We ran LDA on MnCo in P-6m2 and found that its average DOS within approximately ±0.2 eV of the Fermi level is 1.286 states/eV per atom and its Fermi velocity averaged over the Fermi surface is 3.225 10⁵ m/s. As measured, BiPO4 (P21/m) has a volume of 13.44 Å³/atom (diffraction). We ran SevenNet-0 (machine-learned potential) on BiPO4 in Cmcm and found that its volume per atom is 13.8 Å3/atom. We ran GGA-PBEsol on PdNiGe2(010) in Pmc2_1 (18.0 Å thick layer) and found that its average DOS within approximately ±0.2 eV of the Fermi level is 0.429 states/eV per atom. When Zn5Se4Te(11-20) in R3m (8.0 Å thick layer) is calculated with GGA-PBEsol, the E_vac − E_CBM is 3.44 eV. As measured, WSi2 (I4/mmm) has a = 3.211 Å. We ran GGA-PBE on tetragonal WSi2 and found that its a-axis length is 3.230 Å and its unit cell dimension c is 7.868 Å. When Cu_Mn (next to 2 N) in Mn6Ga2CN in P4/mmm (doped with 16.7% copper) is calculated with LDA, the average DOS within approximately ±0.4 eV of the Fermi level is 0.805 states/eV per atom, the spin polarization P close to the Fermi level is -23.13 %, the total magnetization of the cell is 6.79 μ_B and the highest spin moment of any atom is 1.705 μ_B. Experiment gives bulk VO2 (monoclinic) a band gap of 0.7 eV (semiconducting phase below 68 C). When rutile VO2(001) (7.1 Å thick layer) is calculated with LDA, the calculated band-gap energy is 0.00 eV. We ran GGA-PBE on Li3NbTe3S in R3m and found that its calculated band-gap energy is 1.46 eV. We ran SevenNet-0+D3(BJ) (machine-learned potential) on neutral N_Li in LiNO3 in R-3c (40 atoms per supercell, pure elements as reference) and found that its formation enthalpy is 9.49 eV. We ran GGA-PBEsol on weberite Na2NiGaF7 (remark: not the ground state) and found that its net spin moment is 0.18 μ_B/atom. When NaFeAs in P4/nmm is calculated with GGA-PBE (remark: doubtful), the volume per atom is 17.8 Å3/atom. As measured, SnO2 (rutile, P42/mnm) has an ionisation energy of 8.5 eV. We ran LDA on alpha-PbO2-type SnO2(001) (5.3 Å thick layer) and found that its VBM depth below vacuum is 7.60 eV. When HfScZr2Cu4Si8 in I4mm is calculated with GGA-PBEsol, the average DOS within approximately ±0.4 eV of the Fermi level is 0.406 states/eV per atom and the ΔH_mix relative to HfZrCu2Si4 (P4mm) and ScZrCu2Si4 (P4mm) is -0.302 meV atom⁻¹. We ran r2SCAN+D3(BJ) on a sheet of NbWS2Te2 in Cm (2 layers) (remark: doubtful) and found that its workfunction is 4.91 eV. We ran BLYP on the (100) surface of PdNiGeSi in Pmn21 (3.4 Å film) (remark: doubtful: it includes the strain energy of another functional's geometry) and found that its specific surface energy is 0.83 J m-2. We ran GGA-PBEsol on NbWC2(110) in P4/mmm (6.6 Å thick layer) and found that its specific surface energy is 1.63 J m-2. We ran PBE+U+D3(BJ) on Na3Cu2F5(110) in I4/mmm (4.8 Å thick layer) and found that its E_vac − E_CBM is 3.04 eV. When Ge3SSeTe(11-20) in P3m1 (9.9 Å thick layer) is calculated with GGA-PBE, the calculated band-gap energy is 0.58 eV. We ran vdW-DF2 on NiCdSn2(10-10) in P-3m1 (3.7 Å thick layer) and found that its workfunction is 4.26 eV. Experimentally, SiSeS (phase not stated) has a density of 2.67 g/cm³ (orthorhombic, shock-synthesised, X-ray density). We ran GGA-PBEsol on SiSeS in I2_12_12_1 and found that its ρ is 3.272 g/cm3, its mean nearest-neighbor separation is 2.198 Å, its a-axis length is 5.544 Å, its lattice parameter b is 5.738 Å, its unit cell dimension c is 8.878 Å and its mean interatomic distance between sulfur and its 2 nearest neighbouring atoms is 2.154 Å. We ran LDA on ZrSi2GeO8 in P2/m (remark: doubtful: it includes the strain energy of another functional's geometry) and found that its ΔH_mix relative to ZrGe3O8 (P2/m) and ZrSi3O8 (P2/m) is 8.558 meV atom⁻¹. When Hf3SSe5 in P3m1 is calculated with PBE+D3(BJ), the a-axis length is 3.694 Å and the unit cell dimension c is 18.07 Å. We ran HSE03 on the (11-20) surface of wurtzite CdO in P63mc (5.5 Å film) and found that its VBM depth below vacuum is 6.48 eV. We ran r²SCAN on YSc2N3 in I4/mmm and found that its C13 is 97.84 GPa, its C33 is 377.9 GPa, its C44 is 153.2 GPa, its Hill-averaged Poisson ratio is 0.192, its longitudinal sound speed in the polycrystalline material is 8.911 km/s and its vt (polycrystal) is 5.499 km/s.